[DFT-LDA] ScIn2YN4 [No. 12]: calculated bandgap energy = 1.80 eV
[DFT-LDA] BaSrHfZrO6 [No. 216]: mean atomic volume = 13.9 A^3/atom
[DFT (PBE)] MoCr3O8 [P2/m], -2.4% uniaxial strain along [001]: magnetic moment per atom = 0.59 μB/atom
[DFT (PBEsol)] Pb2CuTeO6 [No. 87], +2% biaxial strain in the (001) plane (remark: doubtful: the gap is so narrow that the bands may be inverted): CBM effective mass = 1.17 m_0
[DFT (PBEsol)] Sc2InAl2N5 [No. 166], +2% uniaxial strain along [0001], other dimensions held: strain energy = 5.794 meV/atom, uniaxial stress σ (positive in tension) = 9.095 GPa
[DFT (r2SCAN)] GaTe, sheet: calculated minimum direct band gap = 2.287 eV
[PET-OMat-S (machine-learned potential)] Na2Al2SiPb [No. 99]: Hill shear modulus = 13.25 GPa, Hill-averaged Young's modulus = 34.75 GPa, elastic stiffness constant C11 = 48.82 GPa, elastic stiffness constant C12 = 30.88 GPa, elastic stiffness constant C13 = 18.95 GPa, elastic stiffness constant C33 = 44.15 GPa
[DFT (PBE)] CoAl [No. 198]: lowest zone-center optical phonon frequency (negative if imaginary) = 137.7 1/cm
[revPBE] Sr2ZrNbO6 [No. 123]: density of states within about 0.2 eV of the Fermi energy = 0.232 states/eV per atom
[DFT (r2SCAN)] Sc4GaN5 [No. 71]: density = 4.815 g/cm³, average nearest-neighbor distance = 2.202 Å, cell length a = 3.145 Å, unit cell dimension b = 4.484 Å, unit-cell edge length c = 15.63 Å, Ga-site bond length averaged over the 6 nearest neighbours = 2.196 Å
[DFT-LDA] Heusler Ru2MnSn (remark: not the ground state): mean atomic volume = 14.1 A^3/atom
[DFT-LDA] VTiGe2 [P-6m2]: formation enthalpy = -0.37 eV atom⁻¹
[WC] HfMoO5 [C2/m], Cm order with 86% unlike pairs (remark: doubtful: it includes the strain energy of another functional's geometry): configurational energy (Pm ordering taken as zero) = -65.53 meV/atom
[DFT (PBE)] rhombohedral LaGaO3, +1.2% biaxial strain in the (0001) plane: mean atomic volume = 12.4 A^3/atom; vs measured: unstrained LaGaO3 (R-3c): volume = 11.91 Å³/atom (diffraction)
[r2SCAN+rVV10] Na2Cu2SeTe [No. 99]: hole conductivity effective mass (directional harmonic mean) = 0.325 m_0
[SevenNet-l3i5 (machine-learned potential)] Pr2TiAlO6 [No. 148], +0.5% uniaxial strain along [0001]: mean atomic volume = 11.7 A^3/atom
[DFT (PBEsol)] wurtzite InN [P63mc], +0.75% shear strain between [11-20] and [0001]: average nearest-neighbor distance = 2.155 Å, shortest center-to-vertex distance in the In coordination polyhedron = 2.155 Å, longest In bond length in the first coordination shell = 2.165 Å
[DFT (PBE)] Li2VNbO6 [No. 83] (remark: doubtful): CBM effective mass = 0.47 m_0
[SevenNet-0 (machine-learned potential)] CdZn9 [No. 38], -1.5% biaxial strain in the (001) plane (remark: doubtful: it relaxed to a cell whose proportions differ from the given one's by over 8%): strain energy = 1.024 meV/atom, mean biaxial stress (tension positive) = -0.705 GPa
[GW (G0W0 from PBE)] CdI2-type SiS2 [No. 164]: calculated minimum direct band gap = 3.011 eV
[PET-MAD-S 1.6+D3(BJ) (machine-learned potential)] AuAsF4 [No. 65]: formation enthalpy = -1.36 eV atom⁻¹
[DFT-LDA] VFe [No. 221]: density of states within about 0.2 eV of the Fermi energy = 1.521 states/eV per atom, mean Fermi velocity ⟨vF⟩ = 2.530 10⁵ m/s, spin polarization ratio near the Fermi energy = 54.98 %, maximum site-projected spin moment = 0.682 μB; vs measured: ordered moment = 0.91 μB (for Fe, ordered alloy, average Fe moment)
[DFT (PBE)] BaCaSi4 [No. 10], -1% uniaxial strain along [010]: mean atomic volume = 23.8 A^3/atom
[DFT (PBE)] GeSn2N4 [No. 11], +3% biaxial strain in the (001) plane, other dimensions held: average nearest-neighbor distance = 1.973 Å, shortest center-to-vertex distance in the N coordination polyhedron = 1.871 Å, longest N bond length in the first coordination shell = 2.105 Å
[rev-vdW-DF2] BeLa2Sb2Te [No. 187], at 1.5 GPa: CBM effective mass = 0.49 m_0
[DFT (PBE)] Cs4BaBr6 [R-3c], +3.6% uniaxial strain along [11-20], other dimensions held: CBM effective mass = 0.39 m_0
[DFT (r2SCAN)] Ba4PbSn5O15 [No. 123]: mean atomic volume = 14.0 A^3/atom
[DFT (r2SCAN)] V4B6O15 [R3]: maximum site-projected spin moment = 1.830 μB
[PET-OMAD-S (machine-learned potential)] PbGe2SiO8 [No. 35]: lowest zone-center optical phonon frequency (negative if imaginary) = 96.08 1/cm
[DFT (PBE)] MoCoCu2 [No. 38], +1% uniaxial strain along [100]: density of states within about 0.2 eV of the Fermi energy = 0.856 states/eV per atom, spin polarization ratio near the Fermi energy = -20.21 %, maximum site-projected spin moment = 0.562 μB, strain energy = 0.904 meV/atom, uniaxial stress σ (positive in tension) = 2.468 GPa
[optB88-vdW] chalcopyrite CdSnAs2 [No. 122]: mean atomic volume = 29.9 A^3/atom
[DFT (PBE)] MgZn3S2Se2 [No. 6]: shortest center-to-vertex distance in the Mg coordination polyhedron = 2.446 Å, longest Mg bond length in the first coordination shell = 2.534 Å